crystal; symmetry; case; theory; remark; result; observed
Ba2SrSi6; C2/m; -; PBEsol; -; bulk modulus 57 GPa; -
Y2C (diyttrium carbide); -; film, in (11-20) orientation,, ~7 Å thick, outermost Y replaced by Sc; HSE06; doubtful: this k-mesh is coarse for a metal; work function 2.79 eV; -
Li4Ta3NbO12; R3; -; r2SCAN; doubtful; electron effective mass 1.31 m_e; -
Rb2NaAgTi2O6; C2; -; PBEsol; -; "density 4.554 g/cm³; mean distance to the nearest neighbour 2.081 Å; lattice constant a 5.903 Å; lattice constant b 11.06 Å; lattice constant c 5.533 Å; β of the conventional cell 95.05 °"; -
2H-molybdenum ditelluride; -; two-dimensional structure, 3L; LDA (VWN); -; electron effective mass 0.52 m_e; -
NASICON-type Ti4PbP6O24; -; -; revPBE; -; "calculated widest gap near the Fermi level 3.059 eV; calculated gap between filled and empty levels 3.059 eV"; -
GdSb; Fm-3m; -; LDA; -; volume 28.6 Å³/atom; volume 30.04 Å³/atom (diffraction)
Cu2Co (11-20) surface; P-3m1, #164; thickness t = 3.7 Å; PBEsol; -; work function 4.56 eV; -